DFT results

Crystal, Space group, System, Method, Remark, Result, expt.
Mg3SeS2, Cmcm, -, PET-OMAD-S (machine-learned potential), -, atomic volume 18 Å3/atom, -
Ba3Zr2PbO9, P-3m1, -2.25% biaxial strain in the (0001) plane, MACE-MPA-0 (machine-learned potential), -, atomic volume 15 Å3/atom, -
beta-indium(II) selenide, -, +1% uniaxial strain along [11-20], DFT (LDA), without LO-TO splitting, maximum zone-center phonon frequency (no LO-TO splitting) 230 1/cm, unstrained InSe (P63/mmc): highest zone-centre phonon 227 cm⁻¹ (micro-Raman at room temperature)
BaCuAl2, R-3m, -, PET-OMat-S (machine-learned potential), -, atomic volume 25 Å3/atom, -
AlBN2, Pm, +2.4% biaxial strain in the (100) plane, rev-vdW-DF2, -, E_strain 8.901 meV atom⁻¹; average in-plane stress (σxx + σyy)/2 (tensile > 0) 6.006 GPa, -
Ti2Ir, I4/mmm, -, DFT (r2SCAN), -, density of states within about 0.2 eV of the Fermi energy 0.403 states/eV per atom; Fermi-surface average of vF 4.575 10⁵ m/s, -
Sc2IrSn, P4/mmm, -, SevenNet-0 (machine-learned potential), -, lowest zone-center optical phonon frequency (negative if imaginary) 42.85 1/cm, -
MoPt2-type VNi2, -, -2.4% biaxial strain in the (001) plane, DFT (LDA), -, density of states within about 0.2 eV of the Fermi energy 0.791 states/eV per atom; Fermi-surface average of vF 3.676 10⁵ m/s, -
Ti2Pb, Cmcm, -, DFT (r2SCAN), without LO-TO splitting, maximum zone-center phonon frequency (no LO-TO splitting) 255 1/cm, -
HfPdZn2, F-43m, -, hybrid DFT (HSE06), without LO-TO splitting, maximum zone-center phonon frequency (no LO-TO splitting) 182 1/cm, -
Ni3SbSn2, P6/mmm, -, DFT-PBEsol, -, "product of resistivity and electron mean free path in the ab plane 11.47 10⁻¹⁶ Ω m²; bulk resistivity × MFP, c direction 8.521 10⁻¹⁶ Ω m²; Poisson's ratio (Hill) 0.311; longitudinal sound velocity vl (polycrystalline) 4.789 km s⁻¹; isotropic aggregate VS 2.507 km s⁻¹; Debye temperature from elastic constants 325.6 K", -
YCoAl2, Cmcm, -, hybrid DFT (HSE06), -, atomic volume 18 Å3/atom, -